Simulation summary

Formula, Space group, Case, Functional, Average volume per atom [Å3/atom], observed
LuSi2, I41/amd, -, PET-OMat-S (machine-learned potential), 18.5, LuSi2 (P6/mmm): volume = 16.44 Å³/atom (diffraction)
GaAlAsSb, P3m1, -1.2% biaxial strain in the (0001) plane, DFT (PBEsol), 25.1, -
AgTi, Pmma, -2.4% (010) biaxial strain, HSE03, 17.0, unstrained AgTi (P4/mmm): volume = 17.17 Å³/atom (diffraction)
Ag3PSe4, Pmn21, -, PET-MAD-S 1.6 (machine-learned potential), 24.3, -
Ga2AlP2As, Cm, -, GFN1-xTB (tight binding), 22.4, -
Rb2KInI2Br2, P2/m, -, r2SCAN0+SOC, 43.3, -
RhRbSe2, R-3m, -, WC, 23.5, -
ZnAg2SiS2Se2, Fmm2, -, MACE-MPA-0 (machine-learned potential), 23.3, -